{"compound": "Au7Ni", "space_group": "I4/mmm, #139", "method": "PET-OMat-S (machine-learned potential)", "remark": "without LO-TO splitting", "top optical phonon [cm⁻¹]": 154}
{"compound": "BeCdSi2As4", "space_group": "I-4, #82", "method": "r²SCAN", "remark": "without LO-TO splitting", "top optical phonon [cm⁻¹]": 472}
{"compound": "As3Cl14Br", "space_group": "I4/m", "method": "MACE-MPA-0+D3(BJ) (machine-learned potential)", "remark": "without LO-TO splitting", "top optical phonon [cm⁻¹]": 413}
{"compound": "CrVNbN3", "space_group": "I4mm, #107", "method": "SevenNet-0 (machine-learned potential)", "remark": "doubtful: it relaxed to a cell whose proportions differ from the given one's by over 8%; without LO-TO splitting", "top optical phonon [cm⁻¹]": 716}
{"compound": "GdBi2O4Cl", "space_group": "P4/mmm, #123", "method": "GGA-PBEsol", "remark": "without LO-TO splitting", "top optical phonon [cm⁻¹]": 525}
{"compound": "BeO", "space_group": "P42/mnm", "system": "+1% biaxial strain in the (001) plane", "observed": "unstrained BeO (bromellite, P63mc): highest zone-centre phonon = 1097 cm⁻¹ (Raman)", "method": "r²SCAN", "remark": "without LO-TO splitting", "top optical phonon [cm⁻¹]": 983}
{"compound": "In2Al6P5As3", "space_group": "P3m1, #156", "method": "PET-OMAD-S (machine-learned potential)", "remark": "without LO-TO splitting", "top optical phonon [cm⁻¹]": 442}
{"compound": "LaCuO2", "space_group": "P63/mmc", "observed": "LaCuO2 (3-layer polytype, R-3m): highest zone-centre phonon = 652 cm⁻¹ (powder, Raman)", "method": "GGA-PBEsol", "remark": "without LO-TO splitting", "top optical phonon [cm⁻¹]": 712}
{"compound": "SrHOBr", "space_group": "P63mc, #186", "method": "SevenNet-0 (machine-learned potential)", "remark": "without LO-TO splitting", "top optical phonon [cm⁻¹]": 3642}
{"compound": "WFeNi6", "space_group": "P4/mmm, #123", "method": "PET-OMat-S (machine-learned potential)", "remark": "without LO-TO splitting", "top optical phonon [cm⁻¹]": 260}
{"compound": "MgCo4Ga3", "space_group": "P4/mmm, #123", "method": "rVV10", "remark": "without LO-TO splitting", "top optical phonon [cm⁻¹]": 340}
{"compound": "PbSc2ZrO6", "space_group": "R32, #155", "method": "SevenNet-0 (machine-learned potential)", "remark": "without LO-TO splitting", "top optical phonon [cm⁻¹]": 685}
{"compound": "hafnium ditelluride (HfTe2)", "space_group": "P-3m1, #164", "method": "optB88-vdW", "remark": "without LO-TO splitting", "top optical phonon [cm⁻¹]": 177}
{"compound": "MnPd5Sb", "space_group": "P4/mmm", "method": "r²SCAN", "remark": "without LO-TO splitting", "top optical phonon [cm⁻¹]": 217}
{"compound": "NpSbS", "space_group": "P4/nmm", "method": "HSE", "remark": "doubtful; without LO-TO splitting", "top optical phonon [cm⁻¹]": 246}
{"compound": "Zr2HfWN4", "space_group": "C2/m", "method": "SevenNet-l3i5 (machine-learned potential)", "remark": "without LO-TO splitting", "top optical phonon [cm⁻¹]": 530}
{"compound": "Sn3S5Te", "space_group": "P31m", "method": "PET-MAD-S 1.6+D3(BJ) (machine-learned potential)", "remark": "without LO-TO splitting", "top optical phonon [cm⁻¹]": 332}
{"compound": "Ba2Ir2Al7Sn", "space_group": "P2/m, #10", "method": "MACE-MPA-0 (machine-learned potential)", "remark": "without LO-TO splitting", "top optical phonon [cm⁻¹]": 439}
{"compound": "Ti2CoZn", "space_group": "P4/mmm, #123", "method": "HSE", "remark": "without LO-TO splitting", "top optical phonon [cm⁻¹]": 297}
{"compound": "Cs3RbK2P2", "space_group": "P3m1, #156", "method": "PET-MAD-S 1.6 (machine-learned potential)", "remark": "without LO-TO splitting", "top optical phonon [cm⁻¹]": 155}
{"compound": "zinc metasilicate (ZnSiO3)", "space_group": "Ibam, #72", "method": "GGA-PBEsol", "remark": "without LO-TO splitting", "top optical phonon [cm⁻¹]": 1100}
{"compound": "NbCo4Al", "space_group": "F-43m, #216", "method": "PET-OMat-S (machine-learned potential)", "remark": "without LO-TO splitting", "top optical phonon [cm⁻¹]": 386}
{"compound": "Co5Pd2Ni5", "space_group": "C2/m, #12", "method": "PET-OMat-S (machine-learned potential)", "remark": "without LO-TO splitting", "top optical phonon [cm⁻¹]": 262}
{"compound": "CsCuSe", "space_group": "Cmcm, #63", "method": "PET-MAD-S 1.6+D3(BJ) (machine-learned potential)", "remark": "without LO-TO splitting", "top optical phonon [cm⁻¹]": 332}